{"formula": "monoclinic La2SiO5", "xc": "HSE06", "theoretical minimum direct band gap [eV]": 6.30, "theoretical band gap in the presence of spin-orbit coupling [eV]": 6.22, "experimental value": "optical gap 4.94 eV (undoped, indirect-allowed Tauc plot, diffuse reflectance)"}
{"formula": "ordered Sr0.5Ca0.5O2", "sg": "C2/m", "xc": "HSE06", "theoretical minimum direct band gap [eV]": 4.52}
{"formula": "GeRe2O6", "sg": "P-31m", "xc": "HSE06", "theoretical minimum direct band gap [eV]": 1.08}
{"formula": "Na2MgNb4O8", "sg": "P2/m", "xc": "HSE06", "theoretical minimum direct band gap [eV]": 2.34, "mass per unit volume [g/cm³]": 5.79, "E_compound − E_competing phases [meV/atom]": 8}
{"formula": "AlSiCN", "sg": "R3m", "xc": "HSE06", "theoretical minimum direct band gap [eV]": 3.47}
{"formula": "Bi6TeO12", "sg": "R-3", "xc": "HSE06", "theoretical minimum direct band gap [eV]": 3.79}
{"formula": "Ca(OH)Br", "sg": "P6_3mc", "xc": "HSE06", "theoretical minimum direct band gap [eV]": 5.87, "theoretical band gap in the presence of spin-orbit coupling [eV]": 5.69}
{"formula": "TiSe3O8", "sg": "Ia-3", "xc": "HSE06", "theoretical minimum direct band gap [eV]": 4.00}
{"formula": "CdIn2S4", "sg": "P-42m", "xc": "r2SCAN", "theoretical minimum direct band gap [eV]": 1.86, "experimental value": "CdIn2S4 (Fd-3m): smallest direct gap 2.47 eV (300 K, photovoltaic effect)"}
{"formula": "SrO2", "sg": "Pna2_1", "xc": "HSE06", "theoretical minimum direct band gap [eV]": 5.45}
{"formula": "RuAsSe", "sg": "P2_1", "xc": "HSE06", "theoretical minimum direct band gap [eV]": 1.92}
{"formula": "Os7Ga12Al12", "sg": "Pm-3", "xc": "HSE06", "theoretical minimum direct band gap [eV]": 0.45}
{"formula": "CdSb2O4", "sg": "P4_2/mbc", "xc": "HSE06", "theoretical minimum direct band gap [eV]": 3.73}
{"formula": "K2Se5", "sg": "C2/m", "xc": "HSE06", "theoretical minimum direct band gap [eV]": 1.77, "theoretical band gap in the presence of spin-orbit coupling [eV]": 1.34}
{"formula": "Ca2Pb2ZrTi3O12", "sg": "P1", "xc": "r2SCANh", "theoretical minimum direct band gap [eV]": 3.14, "theoretical band gap in the presence of spin-orbit coupling [eV]": 2.76, "mass per unit volume [g/cm³]": 6.24, "E_compound − E_competing phases [meV/atom]": 51}
{"formula": "HfMo2O8", "sg": "P-3m1", "xc": "HSE06", "theoretical minimum direct band gap [eV]": 4.80}
{"formula": "CaNiCo2O6", "sg": "Cm", "xc": "HSE06", "theoretical minimum direct band gap [eV]": 3.02}
{"formula": "emplectite BiCuS2", "xc": "HSE06+D3", "theoretical minimum direct band gap [eV]": 1.67, "mass per unit volume [g/cm³]": 6.69, "E_compound − E_competing phases [meV/atom]": 6, "experimental value": "band gap 1.65 eV, density 6.38 g/cm³ (emplectite, 298 K)"}
{"formula": "Cd2AuGaTe4", "sg": "I-42m", "xc": "HSE06", "theoretical minimum direct band gap [eV]": 0.87}
{"formula": "AlMoO3", "sg": "Cm", "xc": "HSE06", "theoretical minimum direct band gap [eV]": 2.90, "theoretical band gap in the presence of spin-orbit coupling [eV]": 2.87, "mass per unit volume [g/cm³]": 5.52, "E_compound − E_competing phases [meV/atom]": 70}
{"formula": "SrGaAsO", "sg": "P6_3mc", "xc": "r2SCANh", "theoretical minimum direct band gap [eV]": 2.30, "mass per unit volume [g/cm³]": 4.99}
{"formula": "Na6AlAs3", "sg": "P6_3/m", "xc": "HSE06", "theoretical minimum direct band gap [eV]": 1.38}
{"formula": "beta-PtI2", "xc": "HSE06", "theoretical minimum direct band gap [eV]": 2.19}
{"formula": "InS", "sg": "Pnnm", "xc": "HSE06", "theoretical minimum direct band gap [eV]": 2.36, "theoretical band gap in the presence of spin-orbit coupling [eV]": 2.35, "experimental value": "smallest direct gap 2.45 eV (single crystal, 290 K, electroreflectance), band gap 2.11 eV (orthorhombic, single crystal, 10 K, optical absorption)"}